Calculated properties

DFT (PBEsol) run on Ca4ClIN2 (R-3m, rhombohedral), +2.4% biaxial (11-20) strain at constant perpendicular cell length (remark: without LO-TO splitting) finished: maximum zone-center phonon frequency (no LO-TO splitting) = 467 1/cm
AM05 run on BaMgMoO6Sr (F-43m, cubic), pressurized to 20 GPa (remark: without LO-TO splitting) finished: maximum zone-center phonon frequency (no LO-TO splitting) = 906 1/cm
DFT (PBEsol) run on F3TlZn (Pm-3m, cubic) (remark: without LO-TO splitting) finished: maximum zone-center phonon frequency (no LO-TO splitting) = 356 1/cm
DFT (PBEsol) run on K2PBr5 (I4mm), on the lattice of K2PCl5 (remark: without LO-TO splitting) finished: maximum zone-center phonon frequency (no LO-TO splitting) = 405 1/cm
PET-OMat-S (machine-learned potential) run on L12 Pd3Pt (remark: without LO-TO splitting) finished: maximum zone-center phonon frequency (no LO-TO splitting) = 208 1/cm
PET-OMat-S (machine-learned potential) run on Cd3MgSTe3 (Amm2, orthorhombic), same cell size and shape as MgZn3STe3 (remark: without LO-TO splitting) finished: maximum zone-center phonon frequency (no LO-TO splitting) = 330 1/cm
DFT (r2SCAN) run on Cu3Ni3Sn2 (Fmmm), -1.5% biaxial strain in the (100) plane (remark: without LO-TO splitting) finished: maximum zone-center phonon frequency (no LO-TO splitting) = 255 1/cm
DFT (PBEsol) run on Cd2Zn2S3Se (Cmm2), +1.2% uniaxial strain along [010] (remark: without LO-TO splitting) finished: maximum zone-center phonon frequency (no LO-TO splitting) = 292 1/cm
hybrid DFT (HSE06) run on CoGeTa (P4/nmm, tetragonal), +1.5% uniaxial deformation along [001] (remark: without LO-TO splitting) finished: maximum zone-center phonon frequency (no LO-TO splitting) = 338 1/cm
SevenNet-l3i5 (machine-learned potential) run on AuIn2 (I4/mcm, tetragonal) (remark: doubtful: it relaxed to a cell whose proportions differ from the given one's by over 8%; without LO-TO splitting) finished: maximum zone-center phonon frequency (no LO-TO splitting) = 119 1/cm
hybrid DFT (HSE06) run on MgYScNi2 (I-4m2) (remark: without LO-TO splitting) finished: maximum zone-center phonon frequency (no LO-TO splitting) = 338 1/cm
DFT (r2SCAN) run on B2O4SSc2Se (Cm, monoclinic) (remark: without LO-TO splitting) finished: maximum zone-center phonon frequency (no LO-TO splitting) = 1512 1/cm
DFT (PBEsol) run on Ca3WO6 (P21/c), -1.2% biaxial strain in the (100) plane (remark: without LO-TO splitting) finished: maximum zone-center phonon frequency (no LO-TO splitting) = 807 1/cm [expt.: unstrained Ca3WO6 (P21/c): highest zone-centre phonon 810 cm⁻¹ (polycrystal, Raman)]
PET-OMat-S (machine-learned potential) run on Co2MoNb3 (Fmm2, orthorhombic) (remark: without LO-TO splitting) finished: maximum zone-center phonon frequency (no LO-TO splitting) = 304 1/cm
CHGNet 0.3.0 (machine-learned potential) run on Cu3Ir4 (R3, rhombohedral), pressurized to 20 GPa (remark: without LO-TO splitting) finished: maximum zone-center phonon frequency (no LO-TO splitting) = 211 1/cm
DFT (r2SCAN) run on SnAs (P63/mmc) (remark: without LO-TO splitting) finished: maximum zone-center phonon frequency (no LO-TO splitting) = 185 1/cm